Simulation summary

Within SevenNet-0 (machine-learned potential), a sheet of Cd2ZnCl6 (+3.6% biaxial strain in its plane) (remark: without LO-TO splitting) is found to have a highest zone-center phonon frequency of 201 cm⁻¹. Within GFN1-xTB (tight binding), titanium disulfide (TiS2) [P-3m1] (remark: doubtful: it relaxed to a cell whose proportions differ from the given one's by over 8%) is found to have a volume of 17.3 Å³ per atom. In the lab, TiS2 (P-3m1) shows a volume of 18.96 Å³/atom (diffraction). Sc3InGa2N6 [P3m1] (-3.6% biaxial strain in the (0001) plane) was studied in r2SCAN, where its lattice constant a equals 3.040 Å, its lattice constant c equals 15.46 Å, its density equals 6.352 g/cm³, its mean distance to the nearest neighbour equals 2.158 Å, its shortest distance from Sc to its first shell of neighbours equals 2.181 Å and its longest distance from Sc to its first shell of neighbours equals 2.200 Å. In2Al2PAs3 [R3m] (-2.4% biaxial strain in the (11-20) plane) was studied in PBEsol, where its density of states within about 0.2 eV of the Fermi level equals 0.422 states/eV per atom, its energy relative to the unstrained cell equals 8.185 meV/atom and its mean in-plane stress, positive in tension equals -2.861 GPa. Within PBEsol, Te2Ta2S9 [Fdd2] is found to have a hole mass (harmonic mean over directions) of 1.043 m_e. Sc2GeSnO7 [Cm] was studied in MACE-MPA-0 (machine-learned potential), where its lowest optical phonon at the zone centre (negative if imaginary) equals 35.32 cm⁻¹. Within SevenNet-0 (machine-learned potential), MgAl2N2F2 [F-43m] is found to have a lowest optical phonon at the zone centre (negative if imaginary) of -126.5 cm⁻¹. Within PBE, Ba2NF [P-3m1] (+4.5% biaxial strain in the (0001) plane) is found to have a volume of 24.9 Å³ per atom. Within PBE, ordered Hf0.4Zr0.6O2 [R-3m] is found to have a computed smallest direct gap of 3.695 eV. CoCdB2 [Amm2] (at 5 GPa) was studied in PET-MAD-S 1.6 (machine-learned potential), where its volume equals 10.4 Å³ per atom. Within PW91, In3Ge [Fm-3m] is found to have a mean Fermi velocity of 12.06 10⁵ m/s. Na2FeO3 [Cmc21] was studied in PBEsol, where its volume equals 14.0 Å³ per atom. Within MACE-MPA-0+D3(BJ) (machine-learned potential), BaSrTi2O6 [P4mm] is found to have a formation energy of -3.35 eV per atom. Within PBE, yttrium tantalate (YTaO4) [Pmn21] (remark: doubtful: it includes the strain energy of another functional's geometry) is found to have a formation energy of -3.16 eV per atom. As measured, YTaO4 (M' monoclinic, P2/c) has a formation enthalpy of -2067 kJ/mol, or -3.571 eV/atom (powder, 298 K, oxide melt solution calorimetry with literature oxide enthalpies). Within PBE, AlIn2Ga3N6 [Cm] (+1.5% uniaxial strain along [100]) is found to have a lattice constant a of 5.839 Å, a lattice constant b of 9.923 Å, a lattice constant c of 5.391 Å, a density of 5.846 g/cm³, a mean distance to the nearest neighbour of 1.971 Å and a shortest distance from Ga to its first shell of neighbours of 1.934 Å. NaLiTaNbO6 [R3] (+1.5% biaxial strain in the (11-20) plane) was studied in PET-OMAD-S (machine-learned potential), where its energy relative to the unstrained cell equals 3.426 meV/atom and its mean in-plane stress, positive in tension equals 3.121 GPa.